DFT results

GdNi5 (P6/mmm), -3% uniaxial strain along [11-20] / MACE-MPA-0 (machine-learned potential) / energy relative to the unstrained cell 7.139 meV/atom / uniaxial stress, positive in tension -5.570 GPa
rhombohedral SrTiNi2As2 (R3m, No. 160) / PET-OMat-S (machine-learned potential) / volume 18.8 Å³/atom
trigonal Ga2AlAs3 (P3m1, No. 156) / PET-MAD-S 1.6 (machine-learned potential) / volume 22.8 Å³/atom
trigonal Cd6S5Se (P3m1, No. 156) / DFT (PBE) / calculated smallest direct gap 0.695 eV
trigonal Ge2InSbTe5 (P-3m1, No. 164), +2.4% biaxial (0001) strain at constant perpendicular cell length / rev-vdW-DF2 / mean distance to the nearest neighbour 2.962 Å / shortest distance from In to its first shell of neighbours 2.964 Å / longest distance from In to its first shell of neighbours 3.153 Å
Tl3AsS3 (R3m), at 0.5 GPa / DFT (PBEsol) / hole mass (harmonic mean over directions) 0.351 m_e
rhombohedral V2Te3 (R-3, No. 148) / HSE06 hybrid DFT / calculated band gap 0.00 eV
body-centered tetragonal ZnO / RPBE / volume 13.4 Å³/atom [measured: ZnO (P63mc): volume = 11.90 Å³/atom (293 K, diffraction)]